DFT results

| crystal | space group | system | method | remark | cell volume per atom [A^3/atom] | experimental value |
|---|---|---|---|---|---|---|
| CaMgS₂ | R3̄m, #166 | - | vdW-DF-cx | - | 20.2 | - |
| In2Ga2P2SbAs | P2 | - | N12 | - | 25.1 | - |
| BiBrCa₄STe | I4̄m2, #119 | - | DFT-HSE06 | - | 30.0 | - |
| CaGe | Cmcm | +3% biaxial strain in the (001) plane | DFT (LDA) | - | 24.6 | - |
| A15 Ti3Hg | Pm-3n | - | DFT-PBEsol | - | 16.8 | volume 17.44 Å³/atom (diffraction) |
| LaRh₂TiZn | I4̄m2, #119 | - | DFT-HSE06 | - | 18.9 | - |
| GeSc | Cmcm, #63 | biaxial ε_∥ = +1.6%, (001) plane | DFT-HSE06 | - | 19.5 | - |
| Hg₄Se₅Sn | I4/mmm, #139 | - | DFT-HSE06 | - | 24.1 | - |
| MgTaAu2 | P4/mmm | - | DFT-r2SCAN | - | 17.4 | - |
| GaHfInMgO₆ | R3, #146 | - | r²SCAN+D3(BJ) | - | 11.2 | - |
| GeIn₃La₂ | Pmm2, #25 | - | DFT-HSE06 | - | 27.7 | - |
| ordered Mg₀.₆Zn₀.₄O | Immm, #71 | at 4 GPa | DFT-r2SCAN | - | 9.3 | - |
| IrO₃Sr₂ | Immm, #71 | - | DFT-HSE06 | - | 15.1 | - |
| Al₂LiTi₃ | Cmmm, #65 | - | HSE12s | - | 16.1 | - |
| GeSn2Si | Cm | - | SOGGA | - | 29.0 | - |
| KTaO3 | Pm-3m | -2% uniaxial strain along [111] | PET-OMAD-S (machine-learned potential) | - | 12.6 | unstrained KTaO3 (Pm-3m): volume 12.69 Å³/atom (298 K, diffraction) |
| Mn2FeIn | F-43m | - | DFT-HSE06 | not the ground state; doubtful | 17.3 | - |
| BaGa₃Mg | I4̄m2, #119 | - | AM05 | - | 23.1 | - |
| BrClH₂Na₄O₂ | Pm, #6 | -1% [010] uniaxial strain | DFT-r2SCAN | - | 15.8 | - |
| Al₃As₃InSb | P3m1, #156 | - | DFT-HSE06 | - | 25.8 | - |
| PdV₄ | Fmmm, #69 | - | r²SCAN+rVV10 | - | 13.5 | - |
| CdPb₄STe₄ | R3̄m, #166 | at 6 GPa | DFT-HSE06 | - | 28.4 | - |
| CaInMg | P4/nmm, #129 | at 2 GPa | PET-OMat-S (machine-learned potential) | - | 26.8 | - |
| InGa3SbAs3 | Amm2 | at 2 GPa | SevenNet-l3i5 (machine-learned potential) | - | 25.7 | - |